Calculated properties

According to PET-OMat-S (machine-learned potential), O9 Se1 Te2 (space group P-3m1) (remark: without LO-TO splitting) has a highest Γ-point phonon frequency of 865 cm⁻¹.
At the PBE0@PBE level, SnSi7C8 (space group P3m1) shows a calculated minimum direct energy gap of 4.167 eV.
According to GGA-PBEsol, CoNi (space group Pm-3m) has a formation energy of 0.17 eV/atom.
At the rigid-ion Morse (force field) level, Al2 Co3 Ge1 O8 (space group Imm2) (-0.75% uniaxial strain along [100]) shows a strain energy per atom of 0.369 meV per atom and a uniaxial stress (+ tensile, − compressive) of -1.623 GPa.
According to GGA-PBEsol, Ga1 N4 Sc2 Y1 (space group Pmmm) (on the lattice of Sc2InGaN4) has an average distance from each atom to its closest neighbor of 2.180 Å and a mean distance between the yttrium site and the 6 closest atoms of 2.300 Å.
According to GGA-PBE, C2 Si1 Ti1 (space group P63mc) (+0.8% biaxial strain in the (11-20) plane) has a calculated band gap of 1.15 eV.
According to MS2, quartz-type BPO4 has a calculated band gap of 7.69 eV.
At the GGA-PBE level, C1 Nb2 (space group P-3m1) shows a volume of 14.2 Å³/atom.
At the DFT-LDA level, InGaTe2 (space group P63mc) shows a volume of 30.9 Å³/atom.
At the PET-OMat-S (machine-learned potential) level, CsBrF6 (space group R-3) (-1.5% uniaxial strain along [0001]) shows a volume of 19.4 Å³/atom. In the lab, unstrained CsBrF6 (R-3) shows a volume of 17.48 Å³/atom (diffraction).
According to CHGNet 0.3.0 (machine-learned potential), Ge1 Pt4 Si3 (space group Pm) (+1.6% uniaxial strain along [010]) has a strain energy per atom of 0.466 meV per atom and a uniaxial stress (+ tensile, − compressive) of 0.720 GPa.
At the r²SCAN level, Al4 Cl7 (space group R-3m) (at 4 GPa) shows a volume of 22.9 Å³/atom.